According to HSE06, Pb3ZnS4 (space group P4/mmm, No. 123) has a mean electron effective mass of 0.17 electron masses.
At the r2SCAN+SOC level, Mn2FeCoAl8 (space group I4/mmm, No. 139) shows a computed band gap of 0.00 eV.
At the HSE06 level, CoB (space group Pnma) (-3% biaxial strain in the (010) plane) shows a volume of 7.2 Å³ per atom. When unstrained CoB (Pnma) is measured, the volume is 7.86 Å³/atom (diffraction).
At the PET-MAD-S 1.6 (machine-learned potential) level, ordered Ge0.75Si0.25 (space group Pmma, No. 51) (+1.5% (010) biaxial strain) shows a volume of 22.6 Å³ per atom.
According to SevenNet-0 (machine-learned potential), HfZr2TiN2 (space group Amm2, No. 38) (remark: without LO-TO splitting) has a highest zone-center phonon frequency of 513 cm⁻¹.
According to r2SCAN, ScZn3AlO6 (space group R3m, No. 160) has a computed band gap of 2.61 eV.
According to PBEsol, Mg3ZnGe4O12 (space group C2, No. 5) has a mean electron effective mass of 0.32 electron masses.
At the r2SCAN level, YVO4 (space group I41/amd) (-3% biaxial strain in the (001) plane) (remark: without LO-TO splitting) shows a highest zone-center phonon frequency of 954 cm⁻¹. Experimentally, unstrained YVO4 (I41/amd) has a highest zone-centre phonon of 891 cm⁻¹ (powder, FT-Raman).
According to HISS, Pb6S3Se2Te (space group P3m1) has a computed smallest direct gap of 1.685 eV and a hole mass (harmonic mean over directions) of 0.400 m_e.
At the SCAN level, ZrTiMo2S8 (space group Cm, No. 8) shows a density of states within about 0.4 eV of the Fermi level of 0.539 states/eV per atom.
At the HSE06 level, Zr2GeS5Te (space group Cm, No. 8) shows a computed band gap of 1.45 eV.
At the PBEsol level, rock-salt NaBr (space group Fm-3m) (+3.38% shear strain between [110] and [001]) shows an energy relative to the unstrained cell of 0.856 meV/atom and a shear stress of 0.311 GPa.